Pca21-phase HfO2 with Ta on 12.5% and vacancies on 3.12% of the cation sites, the vacancies compensating the dopant charge, fully relaxed, single Hf27Ta4O64 SQS by DFT (r2SCAN) (remark: not checked against measurements) -> lattice parameter a 5.233 Å, b-axis lattice constant 5.007 Å, c-axis lattice parameter 5.050 Å
rocksalt-structured GaN with substitutional Zr (12.5% of cation sites) and charge-compensating cation vacancies (4.17% of cation sites), fully relaxed, single Ga40Zr6N48 SQS by DFT (PBEsol) (remark: not checked against measurements) -> lattice parameter a 4.287 Å
wurtzite GaN with Dy on 16.7% of the cation sites, stress-free, one quasi-random Ga40Dy8N48 cell by r²SCAN+rVV10 (remark: not checked against measurements) -> lattice parameter a 3.284 Å, c-axis lattice parameter 5.253 Å
perovskite-phase SrZrO3, biaxially strained (001) film, ε = +3%, Pnma structure, pseudocubic axes a_pc ≤ b_pc by r²SCAN+rVV10 (remark: not checked against measurements) -> lattice parameter a 4.223 Å, b-axis length 4.223 Å, c-axis lattice constant 4.025 Å, formula unit volume V_fu 71.78 Å3, avg. ∠M–X–M (X = anion linking MX₆ octahedra) 156.9 deg
perovskite CaTiO3 with 2 La for Ca and 2 Sc for Ti in 8 formula units, one quasi-random cell, stress-free, space group P1, pseudocubic axes a ≤ b ≤ c by DFT-LDA (remark: not checked against measurements) -> lattice parameter a 3.822 Å, b-axis length 3.834 Å, c-axis lattice constant 3.838 Å, formula unit volume V_fu 56.22 Å3
polar orthorhombic (Pca21) ZrO2 with Ga on 6.25% of the cation sites and F on 3.12% of the anion sites, stress-free, one quasi-random Zr30Ga2O62F2 cell by DFT-LDA (remark: not checked against measurements) -> lattice parameter a 5.218 Å, b-axis lattice constant 5.007 Å, c-axis lattice parameter 5.024 Å
lanthanum-doped ZrO2 in the polar Pca2_1 phase, La on 6.25% of cation sites with compensating V_O on 1.56% of O sites, (001) film, +2% biaxial strain, one Zr30La2O63 SQS by DFT (r2SCAN) (remark: not checked against measurements) -> lattice parameter a 5.423 Å, b-axis lattice constant 5.201 Å, c-axis lattice parameter 5.088 Å
Mg-Ti co-doped wurtzite GaN with 4.17% Mg and 4.17% Ti on the cation sites, fully relaxed, single Ga44Mg2Ti2N48 SQS by DFT (PBEsol) (remark: not checked against measurements) -> lattice parameter a 3.194 Å, c-axis lattice parameter 5.187 Å
wurtzite Al0.67Sc0.33N in which Mg replaces 2.08% of the cations and O replaces 2.08% of the anions, fully relaxed, single Al31Sc16MgN47O SQS by hybrid DFT (HSE06) (remark: not checked against measurements) -> lattice parameter a 3.268 Å, c-axis lattice parameter 4.990 Å
P6_3mc ZnS, variable-cell relaxation to zero stress by DFT (PBEsol) -> lattice parameter a 3.782 Å, c-axis lattice parameter 6.209 Å
charge-compensated La/Al co-doped polar orthorhombic HfO2 (Pca2_1) with La on 3.12% and Al on 3.12% of cation sites and vacancies on 1.56% of O sites, fully relaxed, single Hf30LaAlO63 SQS by r²SCAN+rVV10 (remark: not checked against measurements) -> lattice parameter a 5.231 Å, b-axis lattice constant 5.006 Å, c-axis lattice parameter 5.062 Å
perovskite KTaO3, (001) film at +2% biaxial strain, space group Amm2, pseudocubic axes a ≤ b by DFT-LDA (remark: not checked against measurements) -> lattice parameter a 4.036 Å, b-axis length 4.036 Å, c-axis lattice constant 3.923 Å, formula unit volume V_fu 63.91 Å3, avg. ∠M–X–M (X = anion linking MX₆ octahedra) 174.3 deg
wurtzite ZnO containing 75 at.% magnesium relative to total cations, fully relaxed, single Mg36Zn12O48 SQS by DFT-LDA (remark: not checked against measurements) -> lattice parameter a 3.236 Å, c-axis lattice parameter 5.041 Å
RhSn2 (space group Cmce), a > c > b by DFT (r2SCAN) -> lattice parameter a 12.288 Å, cell length b 6.325 Å, c-axis lattice parameter 6.327 Å
perovskite LaLuO3, (001) film at +1% biaxial strain, space group P21/m, pseudocubic axes a ≤ b by r²SCAN+rVV10 (remark: not checked against measurements) -> lattice parameter a 4.192 Å, b-axis length 4.192 Å, c-axis lattice constant 4.119 Å, formula unit volume V_fu 72.33 Å3, avg. ∠M–X–M (X = anion linking MX₆ octahedra) 143.0 deg, largest cell-angle deviation Δθ_max from 90° 1.8 deg
wurtzite GaN containing 33.3 at.% indium relative to total cations, (0001) film, -2% biaxial strain, one Ga32In16N48 SQS by r²SCAN+rVV10 (remark: not checked against measurements) -> lattice parameter a 3.229 Å, c-axis lattice parameter 5.414 Å
Li2PtGa (space group F-43m) by DFT (PBEsol) -> lattice parameter a 5.9886 Å; vs measured: a = 6.069 Å (diffraction)
InP (space group F-43m) by DFT (r2SCAN) -> lattice parameter a 5.906 Å; vs measured: a = 5.87 Å (cubic, single crystal)
wurtzite Al0.75Sc0.25N with oxygen substituted on 6.25% of anion sites and a compensating cation-vacancy concentration of 2.08% of cation sites, (0001) film, +2% biaxial strain, one Al35Sc12N45O3 SQS by DFT (PBEsol) (remark: not checked against measurements) -> lattice parameter a 3.292 Å, c-axis lattice parameter 4.881 Å
Y5Ge4 (space group Cmce), a > c > b by DFT (r2SCAN) -> lattice parameter a 14.752 Å, cell length b 7.705 Å, c-axis lattice parameter 7.716 Å
erbium-doped HfO2 in the polar Pca2_1 phase, Er on 6.25% of cation sites with compensating V_O on 1.56% of O sites, fully relaxed, single Hf30Er2O63 SQS by DFT (r2SCAN) (remark: not checked against measurements) -> lattice parameter a 5.260 Å, b-axis lattice constant 5.044 Å, c-axis lattice parameter 5.087 Å
BaNi2Si2 (space group Cmcm), c > a > b by DFT (r2SCAN) -> lattice parameter a 6.448 Å, cell length b 5.327 Å, c-axis lattice parameter 11.485 Å; vs measured: a = 6.5, b = 5.35, c = 11.33 Å (diffraction, on the paper's own axes)
zinc blende AlN with Nd on 33.3% of the cation sites, stress-free, one quasi-random Al32Nd16N48 cell by r²SCAN+rVV10 (remark: not checked against measurements) -> lattice parameter a 4.708 Å
CrB-type HfPt, a < c < b by RPBE (remark: the lattice has imaginary phonons at 295 K in one or more functionals) -> lattice parameter a 3.426 Å, cell length b 10.422 Å, c-axis lattice parameter 4.338 Å
polar orthorhombic (Pca21) Hf0.5Zr0.5O2 with Sr on 3.12% of the cation sites and compensating vacancies on 1.56% of the O sites, (001) film at -2% biaxial strain, one quasi-random Zr16Hf15SrO63 cell by DFT (PBEsol) (remark: not checked against measurements) -> lattice parameter a 5.148 Å, b-axis lattice constant 4.939 Å, c-axis lattice parameter 5.151 Å
perovskite BaTiO3 with 6 Ca for Ba in 8 formula units, one quasi-random cell, stress-free, space group P42mc, pseudocubic axes a ≤ b ≤ c by DFT-LDA (remark: not checked against measurements) -> lattice parameter a 3.815 Å, b-axis length 3.815 Å, c-axis lattice constant 3.849 Å, formula unit volume V_fu 56.01 Å3
Na-Ga co-doped wurtzite ZnO with 8.33% Na and 8.33% Ga on the cation sites, fully relaxed, single Zn40Na4Ga4O48 SQS by DFT (PBEsol) (remark: not checked against measurements) -> lattice parameter a 3.255 Å, c-axis lattice parameter 5.231 Å
polar orthorhombic (Pca21) Hf0.5Zr0.5O2 with Yb on 6.25% of the cation sites and compensating vacancies on 1.56% of the O sites, stress-free, one quasi-random Hf15Zr15Yb2O63 cell by hybrid DFT (HSE06) (remark: not checked against measurements) -> lattice parameter a 5.264 Å, b-axis lattice constant 5.059 Å, c-axis lattice parameter 5.097 Å
L10 PdZn (space group P4/mmm) by DFT (PBEsol) -> lattice parameter a 2.8604 Å, c-axis lattice parameter 3.3501 Å; vs measured: a = 2.899, c = 3.346 Å (diffraction)
barium-doped ZrO2 in the polar Pca2_1 phase, Ba on 6.25% of cation sites with compensating V_O on 3.12% of O sites, (001) film, 0% biaxial strain, one Zr30Ba2O62 SQS by DFT (PBEsol) (remark: not checked against measurements) -> lattice parameter a 5.299 Å, b-axis lattice constant 5.049 Å, c-axis lattice parameter 5.131 Å
Ga-Y co-doped wurtzite AlN with 12.5% Ga and 12.5% Y on the cation sites, fully relaxed, single Al36Ga6Y6N48 SQS by hybrid DFT (HSE06) (remark: not checked against measurements) -> lattice parameter a 3.203 Å, c-axis lattice parameter 5.083 Å
rocksalt-structured Al0.75Sc0.25N with substitutional Hf (12.5% of cation sites) and charge-compensating cation vacancies (4.17% of cation sites), fully relaxed, single Al28Sc12Hf6N48 SQS by r²SCAN+rVV10 (remark: not checked against measurements) -> lattice parameter a 4.254 Å